HSE03 predicts that 2H-WSe2 (space group P63/mmc) (-4.5% (0001) biaxial strain, out-of-plane dimension fixed) has a theoretical band gap of 1.1 eV. In the lab, unstrained WSe2 (P63/mmc) shows a band gap of 1.2 eV (indirect). Tersoff (force field) predicts that Ge5Si9 (space group R3m) has a bulk modulus of 89 GPa. HSE06@PBE gives GeSi5 (space group Pm) (+3.6% shear deformation between [010] and [001]) a theoretical smallest direct gap of 1.080 eV. GGA-PBEsol predicts that TiZrSrBaO6 (space group P4/nmm) has a mean electron mass of 0.58 electron masses. GGA-PBEsol gives TiHfN2 (space group P-6m2) (-3% (10-10) biaxial strain, out-of-plane dimension fixed) (remark: doubtful) an energy relative to the unstrained cell of 44.52 meV/atom. GGA-PBE gives MnRb2Se2 (space group Ibam) a lattice constant a of 7.354 Å, a lattice constant b of 13.87 Å, a lattice constant c of 6.691 Å, a density of 3.736 g/cm³ and a mean distance to the nearest neighbour of 2.948 Å. In the lab, it shows a = 7.352, b = 13.711, c = 6.574 Å (diffraction, on the paper's own axes). DFT-LDA gives Nb2BiSbS4 (space group P-3m1) a theoretical band gap of 0.0 eV. DFT-LDA predicts that Ti3Cr3S (space group Cm) has a shortest distance from Ti to its first shell of neighbours of 2.366 Å and a longest distance from Ti to its first shell of neighbours of 3.072 Å. GGA-PBE predicts that LiBaAs (space group P-6m2) (-1.2% biaxial strain in the (0001) plane) has a volume of 27 Å³ per atom. SCAN gives TiHfO4 (space group P-4m2) a volume of 10 Å³ per atom. GGA-PBE predicts that 3C-SiC (space group F-43m) has a Poisson's ratio (Hill average) of 0.163, a Vickers hardness (empirical estimate) of 27.89 GPa, a longitudinal speed of sound in a polycrystal of 12.07 km/s, a transverse speed of sound in a polycrystal of 7.657 km/s and an elastic Debye temperature of 1143 K. As measured, it has a Poisson's ratio of 0.14 (3C (β)), a microindentation hardness of 25.5 GPa (β), a longitudinal speed of sound of 11.2 km/s (cubic) and a Debye temperature of 1200 K (3C, 300 K). As measured, SiC (phase not stated) has a transverse speed of sound of 7.57 km/s (typical polycrystalline ceramic, density 3.16 g/cm3). MACE-MPA-0 (machine-learned potential) predicts that Na2SO (space group P31m) (biaxial ε∥ = -1%, (0001) plane) has a volume of 18 Å³ per atom. r2SCAN meta-GGA gives VCuCl2F (space group C2/m) (at 4.5 GPa) a lattice constant a of 7.883 Å, a lattice constant b of 6.629 Å, a lattice constant c of 6.588 Å, a density of 4.119 g/cm³, a mean distance to the nearest neighbour of 2.213 Å and a shortest distance from Cu to its first shell of neighbours of 2.374 Å. MACE-MPA-0 (machine-learned potential) predicts that Ti2HfPb3O9 (space group P4mm) has a lowest optical phonon at the zone centre (negative if imaginary) of 13.89 cm⁻¹. PET-OMat-S (machine-learned potential) predicts that NiPt2CoFe4 (space group Amm2) (+3.6% shear deformation between [001] and [010]) has an energy relative to the unstrained cell of 5.991 meV/atom and a shear stress of 4.505 GPa. GGA-PBEsol predicts that Fe3Mn3O8 (space group R-3m) (remark: not the ground state) has a net moment of 1.8 μB per atom. HSE06 hybrid DFT predicts that Zn5Cd2STe6 (space group R3m) has a theoretical band gap of 1.1 eV. PET-OMat-S (machine-learned potential) gives δ-MoN (space group P63mc) (biaxial ε∥ = +2%, (0001) plane) a volume of 10 Å³ per atom. In the lab, unstrained MoN (P63mc) shows a volume of 10.01 Å³/atom (diffraction). GGA-PBEsol predicts that Sn2ZrO (space group Cmmm) has a density of states within about 0.2 eV of the Fermi level of 0.379 states/eV per atom. HSE06@PBE predicts that AsTaO4 (space group Cmmm) has a theoretical band gap of 1.9 eV. DFT-LDA gives Pb2TeS (space group P4/mmm) (at 1 GPa) a theoretical band gap of 0.0 eV. PBE+SOC predicts that a freestanding sheet of SnGeTe2 has a theoretical smallest direct gap of 0.669 eV. r2SCAN+rVV10 gives ZrTe2 (space group Cmce) a volume of 32 Å³ per atom. GGA-PBEsol predicts that TaTiBa2O6 (space group P4/mmm) (biaxial ε∥ = +1%, (001) plane) has a volume of 13 Å³ per atom.